Calculated properties

zirconium monogermanide (space group P63/mmc) was studied in GGA-PBEsol, where its formation energy equals -0.82 eV/atom. Within MACE-MPA-0 (machine-learned potential), IrNiCuAl3 (space group P4mm) is found to have a volume of 12.9 Å³/atom. Within DFT-LDA, CdHfZn4 (space group P6/mmm) is found to have a density of states within about 0.2 eV of the Fermi level of 0.288 states/eV per atom. Within r²SCAN, CdZrZn2 (space group P4/mmm) is found to have a volume of 17.9 Å³/atom. Lu3Cu2AgO6 (space group C2/m) was studied in SevenNet-0 (machine-learned potential), where its volume equals 15.0 Å³/atom. Nb2SiC (space group P63/mmc) was studied in rVV10, where its volume equals 14.2 Å³/atom. Within rVV10, ordered PtSe1.2Te0.8 (space group P3m1) is found to have a density of states within about 0.4 eV of the Fermi level of 0.369 states/eV per atom, a shear modulus (Hill average) of 31.37 GPa, a Young's modulus (Hill average) of 79.95 GPa, an elastic constant C11 of 148.6 GPa, an elastic constant C12 of 52.57 GPa and an elastic constant C13 of 38.46 GPa. Within GW (G₀W₀@HSE06), Na3In3SeS5 (space group P31m) (external pressure of 1.5 GPa) is found to have a calculated band gap of 3.39 eV. ordered FeAl1.5Ga0.5 (space group C2) ((001) in-plane biaxial strain of -0.5%) was studied in CHGNet 0.3.0 (machine-learned potential), where its lowest optical phonon at the zone centre (negative if imaginary) equals 39.43 cm⁻¹. Within PET-OMat-S+D3(BJ) (machine-learned potential), Na2PtI6 (space group R-3) is found to have a formation energy of -0.94 eV/atom. IrRu (space group R-3m) was studied in MACE-MPA-0 (machine-learned potential), where its volume equals 14.2 Å³/atom. Within HSE, Ti3MoRu4 (space group Pmmm) is found to have a volume of 14.3 Å³/atom. rock-salt ZrN (space group Fm-3m) (+1.6% biaxial strain in the (110) plane) was studied in AM05, where its calculated band gap equals 0.00 eV. When unstrained ZrN (Fm-3m) is measured, the band gap is 0 eV (a metal, no gap). InGa4AlSb6 (space group P3m1) was studied in GGA-PBEsol (remark: without LO-TO splitting), where its highest zone-center phonon equals 317 cm-1. Within HSE06+D3(BJ), V2Se (space group P4/nmm) is found to have a volume of 14.2 Å³/atom. HgZn5Te6 (space group P3m1) was studied in r²SCAN, where its formation energy equals -0.49 eV/atom. Within r²SCAN, InNiO2 (space group C2/m) (remark: doubtful: two programs disagree under PBEsol) is found to have a largest spin moment on one atom of 1.038 μB. Within PET-OMAD-S (machine-learned potential), YRuIr (space group Imma) (-3% biaxial strain in the (001) plane) (remark: without LO-TO splitting) is found to have a highest zone-center phonon of 262 cm-1. Sc2ZrZnN (space group P4/mmm) was studied in N12, where its volume equals 16.6 Å³/atom. Ca2AuAs (space group Fm-3m) was studied in revM11, where its calculated smallest direct gap equals 3.797 eV. Within HSE, diantimony pentoxide (space group Fdd2) is found to have a calculated smallest direct gap of 2.842 eV. Within GGA-PBEsol, AgZrZnSn (space group Pmmm) is found to have a bulk modulus of 110 GPa. ordered WGe0.25Si1.75 (space group Pmm2) was studied in GGA-PBEsol, where its lowest optical phonon at the zone centre (negative if imaginary) equals 128.6 cm⁻¹, its electron-phonon coupling constant λ equals 0.099 and its electrons' mean free path at 300 K equals 37.75 nm. Within r²SCAN+D3(BJ)-ATM, NbVO5 (space group Ama2) ((001) in-plane biaxial strain of +3.6%) (remark: without LO-TO splitting) is found to have a highest zone-center phonon of 1048 cm-1.